First-principles data

intermetallic Ta3Ru3Pt2 (Pmmm), (111) surface by r2SCAN meta-GGA => work function Φ 4.4 eV
CrMn2O6Sb (R3), start: HSE06 by spin-polarised G0W0@HSE06 (with r2SCAN+U's spin-orbit coupling added) => E_g (HSE06+G0W0+SOC) 4.00 eV, CBM spin splitting (G0W0+SOC, HSE06 starting point) 0.00 eV, energy of the lowest unoccupied d state above the CBM (G0W0 on HSE06, with SOC) 1.44 eV
Dy3GaO6 (Cmc21) by r2SCAN meta-GGA (remark: 4f moments left out) => net spin moment 0.0 μB/atom
intermetallic SrLa4Pt4 (Pnma) by r2SCAN meta-GGA => volume per atom 27 Å³/atom
Ga2V3O8 (Cmce) by r2SCAN+rVV10 => modulus of rigidity 72 GPa, Young's modulus E 189 GPa
intermetallic Th2Pd2Bi (P4/mbm), neutral V_Th center, Th-rich by r2SCAN meta-GGA => defect formation enthalpy ΔH_f 2.5 eV
Ag2S2SeSi (Cmc2_1) by r2SCAN+rVV10 => modulus of rigidity 13 GPa, Young's modulus E 37 GPa
intermetallic Sc4TlAl (P-6m2), (11-20) surface by r2SCAN meta-GGA => work function Φ 3.8 eV
Br2Ca3Si (Immm) by r2SCAN+rVV10 => net spin moment 0.0 μB/atom
AgAsO6Te (P312) by HSE06 hybrid DFT => calculated direct band gap 2.79 eV
weberite-type Ag2F7GaMg by r2SCAN meta-GGA => bulk modulus B_0 83 GPa
intermetallic Ti2Ni3Rh3 (Pmmm), (112) surface by r2SCAN meta-GGA (remark: on (112), with the saddle 0.50 eV below the gas) => energy barrier for dissociating gaseous H2O on the surface (r²SCAN) 0.00 eV
Ca4Ta6O19 (calcium tantalum oxide) (I23) by G0W0@r2SCAN (with r2SCAN's spin-orbit coupling added) => calculated lowest direct energy gap at the G0W0 level including spin–orbit interaction 4.78 eV, calculated difference between the direct and fundamental band gaps (G0W0+SOC) 0.00 eV
tetragonal O3SrTi (I4/mcm) by r2SCAN meta-GGA => E_form -3.5 eV atom⁻¹; vs lab value: O3SrTi (perovskite, Pm-3m): formation enthalpy = -3.427 eV/atom (galvanic cell measurements)
quartz (O2Si) (P3_221), non-spin-polarized by HSE06 hybrid DFT => calculated bandgap 7.7 eV; vs lab value: O2Si (quartz, P3121): band gap = 9.0 eV (approximate)
Ge5TeSe4 (Cm) by r2SCAN+rVV10 => density ρ 5.60 g/cm³, energy relative to competing phases 57 meV per atom, atomisation energy per atom 3.51 eV atom⁻¹
Ba5In2I2 (barium indium iodide) (Cmce) by HSE06 hybrid DFT => calculated bandgap 0.2 eV
MnSn2O6 (P42/mnm) by r2SCAN meta-GGA => bulk modulus B_0 219 GPa
Cu2GeSeTe2 (Cmc2_1) by a search for surface states (r2SCAN+rVV10, from the crystal's gap and with no slab) (remark: with no slab calculated) => calculated surface electronic gap from a semilocal exchange-correlation functional 0.00 eV
CsUSbO6 (Imma) by r2SCAN meta-GGA => net spin moment 0.0 μB/atom
monoclinic C5Nb6 by DFT (PBEsol) => net spin moment 0.0 μB/atom
Y3AlO6 (yttrium aluminum oxide) (Cmc2_1) by DD-r2SCANH with spin-orbit coupling => smallest vertical gap relative to the band gap E_g, both from DD-r2SCANH 0.14 eV
ordered Ga0.875Al0.125P (F-43m), Ni_Ga center by the study of a defect (r2SCAN, against HSE06's band edges) => E_form (mid-gap Fermi level, growth conditions favoring the defect) 1.28 eV, ΔH_f of the defect at E_F = E_VBM + E_g/2 on its energetically preferred site, in its most favorable growth limit 1.28 eV
CPTa3 (Cmcm), non-spin-polarized by r2SCAN meta-GGA => volume per atom 14 Å³/atom
intermetallic Mg8Sn (I4/mmm), (301) surface by r2SCAN meta-GGA => work function Φ 3.8 eV
AgIn15S8Se16 (P1) by r2SCAN+rVV10 => volume per atom 32 Å³/atom
V3Cr2 (I4/mmm) by r2SCAN meta-GGA => equilibrium crystal shape (ECS) elongation 1.08, flatness of the equilibrium crystal shape 1, weighted surface energy of the Wulff shape 2.709 J/m², nanoparticle formation energy (size 5 nm) 0.284 eV atom⁻¹, degree of sphericity of the equilibrium crystal habit 0.97
GeMg2N4Sn (Pc) by r2SCAN meta-GGA => E_form -0.6 eV atom⁻¹
intermetallic Nb3W2Mo4 (P-3m1), (0001) surface by RPBE (remark: on (0001), with the saddle 0.90 eV below the gas) => activation barrier E_a for dissociating gaseous CO on the surface, calculated with the RPBE functional 0.00 eV
Ti3Cu2O (titanium copper oxide) (P4_132) by DFT (PBEsol) => bulk modulus B_0 178 GPa
LaIr2Ga3 (Cmcm), (100) surface by r2SCAN meta-GGA => r²SCAN adsorption energy of CO -1.09 eV
intermetallic Pd2PtBi (Pmma), (100) surface by r2SCAN meta-GGA => surface energy per unit area 1.0 J/m²